Computed values

ordered In0.5Ga0.5P0.5As0.5 [R3m], (0001)-plane biaxial strain: +3.6% by r2SCAN => out-of-plane strain normal to (0001) -1.753 %
ordered Zr0.75Ti0.25Se2 [Amm2] by PBEsol (remark: doubtful: it includes the strain energy of another functional's geometry) => heat of formation -1.1 eV/atom
cubic FeVSb, lattice fixed to that of NbFeSb by r2SCAN (remark: doubtful) => Hill-averaged Poisson ratio 0.352, polycrystalline longitudinal sound velocity 3.439 km s⁻¹, transverse acoustic velocity v_T in polycrystalline form 1.642 km s⁻¹, θ_D from the mean sound velocity 212.5 K
LiNbO3 [P21/c], +1.5% uniaxial strain along [010] by PBEsol => first-shell Li bond distance (max.) 2.245 angstrom, average lateral strain -0.595 %
Sn4Ge4Te9S3 [P1], -4.5% uniaxial strain along [100] by rVV10 => computed E_g^dir 0.175 eV
WTiNbSi6 [P2] by PBEsol => heat of formation -0.6 eV/atom
CsRbPb2I6 [P4/mmm] by RPBE => electron effective mass 0.16 mₑ
CaMgO2 [R-3m], (11-20)-plane biaxial strain: -2% by rigid-ion Morse (force field) => atomic volume 11 Å³ per atom
Sn2LaKO6 [P4/mmm], (001)-plane biaxial strain: +2.4% by MACE-MPA-0 (machine-learned potential) => atomic volume 14 Å³ per atom
ordered Ge0.1Si0.9 [I-4], (001)-plane biaxial strain: -0.8% by PBEsol => cell parameter a 8.553 angstrom, c 5.487 angstrom, density 2.692 g/cm^3, nearest-neighbor distance averaged over all atoms 2.348 angstrom, shortest Si–neighbor distance in the first coordination shell 2.343 angstrom, first-shell Si bond distance (max.) 2.388 angstrom
Ta4ZrC5 [R-3m] by PBEsol => density of states N(E) averaged over approximately E_F ± 0.2 eV 0.279 states/eV per atom
α-Si3N4, +2.4% biaxial strain in (10-10), no Poisson relaxation by GFN1-xTB (tight binding) => electron effective mass 0.94 mₑ; vs experiment: Si3N4 (amorphous): electron mass = 0.5 m_e (film, approximate value)
Cs2AgSbI6 [P4/mmm], at 4 GPa by PBE+D3(BJ) => computed band gap 0.0 eV
Ba2ZrSnO6 [P4/mmm] by LAK => computed E_g^dir 3.744 eV; vs experiment: BaZr0.5Sn0.5O3 (alloy, Pm-3m): band gap = 4.2 eV (UV-vis diffuse reflectance at room temperature)
anatase-type ZrO2 by r2SCAN => heat of formation -3.8 eV/atom; vs experiment: ZrO2 (phase not stated): formation enthalpy = -1101.3 kJ/mol (298 K)
NbHfN2 [Pmmn] by PBE => density of states N(E) averaged over approximately E_F ± 0.4 eV 0.339 states/eV per atom, energy difference ΔE with respect to the P-6m2 ordered configuration -21.99 meV atom⁻¹